Simulation summary

At the HSE06 hybrid DFT level, Ba1 Rh2 Sn1 (R-3m, #166) (ε_[0001] = +1.5%, uniaxial) shows a volume of 25.0 Å³ per atom. According to SOGGA, Sr2PdPtBi2 (Pc) has a volume of 27.6 Å³ per atom. At the r2SCAN+D3(BJ) level, Mg3 S2 Se2 Zn1 (R3m, #160) shows a volume of 23.2 Å³ per atom. According to DFT (PBEsol), InGa2AlAs4 (Pmm2) (-1.6% biaxial strain in the (001) plane) has a volume of 23.6 Å³ per atom. At the MACE-MPA-0 (machine-learned potential) level, Mg2CdZnO4 (R3m) (+1% uniaxial strain along [0001]) shows a volume of 10.8 Å³ per atom. According to HSE06 hybrid DFT, Ba1 O8 Ta2 Ti1 (P-3m1, #164) has a volume of 17.0 Å³ per atom. At the MACE-MPA-0 (machine-learned potential) level, HfZrMg10 (C2/m) shows a volume of 22.3 Å³ per atom. According to r2SCAN+rVV10, C1 Ni1 V1 (P-62m, #189) has a volume of 8.9 Å³ per atom. At the r2SCAN meta-GGA level, fergusonite lanthanum niobate (C2/c, #15) (+2.4% (001) biaxial strain) shows a volume of 14.3 Å³ per atom. In the lab, unstrained LaNbO4 (C2/c) shows a volume of 13.95 Å³/atom (diffraction). At the WC level, K1 Na2 Se4 V1 (I-42m, #121) shows a volume of 28.7 Å³ per atom. At the DFT-LDA level, S5 Sn1 Te1 Ti2 (P1, #1) shows a volume of 20.8 Å³ per atom. According to vdW-DF-C09, 4H-tin(IV) sulfide has a volume of 22.6 Å³ per atom. At the r2SCAN meta-GGA level, Rb2K2OBr2 (I4/mmm) shows a volume of 33.2 Å³ per atom. According to GFN1-xTB (tight binding), Al6PAs5 (C222) (-1.5% biaxial strain in the (001) plane) has a volume of 21.3 Å³ per atom. According to BEEF-vdW, Al5 Cu3 (Amm2, #38) has a volume of 14.6 Å³ per atom. According to r2SCAN+rVV10, 2-manganese tetraphosphide has a volume of 14.4 Å³ per atom. Measurements on MnP4 (P-1) find a volume of 14.61 Å³/atom (diffraction). According to DFT (PBEsol), Co2 Sc1 Zr1 (Cmmm, #65) has a volume of 15.2 Å³ per atom. According to DFT-LDA, Ag2 As1 Bi1 O6 (C2, #5) (ε_[100] = +2.4%, uniaxial) has a volume of 13.2 Å³ per atom. According to rev-vdW-DF2, Zn2SSe (Cm) has a volume of 21.7 Å³ per atom. According to r2SCAN+rVV10, cadmium cyanamide (R-3m, #166) (ε_[11-20] = +0.75%, uniaxial) has a volume of 13.1 Å³ per atom. Measurements on unstrained CdCN2 (R-3m) find a volume of 13.10 Å³/atom (diffraction). According to r2SCAN+SOC, GaMg2Ge (R3m) has a volume of 21.3 Å³ per atom. At the DFT (PBEsol) level, NbCo (Pmma) shows a volume of 13.6 Å³ per atom. At the DFT (PBEsol) level, C15 NbCo2 (Fd-3m, #227) (ε_[111] = +1%, uniaxial) shows a volume of 12.3 Å³ per atom. In experiments on unstrained NbCo2 (Fd-3m), the volume is 12.95 Å³/atom (diffraction). At the DFT (PBEsol) level, Bi1 Nb4 O16 Sb3 (P1, #1) (remark: doubtful: the cell isn't fully relaxed) shows a volume of 13.5 Å³ per atom.